First-principles data

Calculations on CeRu4Sb12 [Im-3] with HSE06, corrected for spin-orbit coupling yield a computed band gap of 0.00 eV. In experiments on it, the optical gap is 0.05 eV (filled skutterudite, optical). Calculations on stibnite Sb2S3 [Pnma] with OFR2 yield a computed band gap of 1.33 eV. Experimentally, it has a band gap of 1.62 eV. With HISS, we obtain for zircon-type DyO<sub>4</sub>V (using the r²SCAN-relaxed structure) (remark: 4f levels left out) a computed band gap of 5.20 eV. Experiment gives DyO4V (I41/amd) a band gap of 3.65 eV (powder, diffuse reflectance). Calculations on tetragonal GeMnP<sub>2</sub> [I-42d, No. 122] with PBEsol yield a computed band gap of 0.17 eV. Calculations on monoclinic KS<sub>8</sub>Sb<sub>5</sub> [Pc, No. 7] with HSE06 yield a computed band gap of 2.36 eV. Measurements on it find an optical gap of 1.82 eV (crystalline). Calculations on Mn15Si26 [I-42d] with r2SCAN+rVV10 yield a computed band gap of 0.00 eV. Experiment gives it a band gap of 0.7 eV (single crystal, thermal gap, extrapolated to 0 K, corrected for MnSi precipitates, resistivity vs temperature). Calculations on Sc3CrO6 [R-3] with HSEsol yield a computed band gap of 4.87 eV. With r2SCAN0, we obtain for zircon-type CeO<sub>4</sub>V a computed band gap of 3.33 eV. In the lab, it shows a band gap of 1.8 eV (powder, diffuse reflectance). Calculations on orthorhombic AlClO [Pmmn, No. 59] with rev-vdW-DF2 yield a computed band gap of 5.64 eV. With HSE06 with spin-orbit coupling, we obtain for rutile SnO2 [P42/mnm] (on the r2SCAN structure) a computed band gap of 2.85 eV. Experiment gives it a band gap of 3.6 eV (bulk). With BEEF-vdW, we obtain for wolframite-type MgWO4 [P2/c] a computed band gap of 3.34 eV. Measurements on it find an optical gap of 4.17 eV (at an unstated temperature, by ultraviolet–visible spectroscopy, on a sample made by solid-state reaction). Calculations on triclinic BaI<sub>4</sub>O<sub>12</sub>Pd [P1, No. 1] with optB88-vdW yield a computed band gap of 1.91 eV. Measurements on BaI4O12Pd (P1) find a band gap of 1.97 eV (UV-vis diffuse reflectance).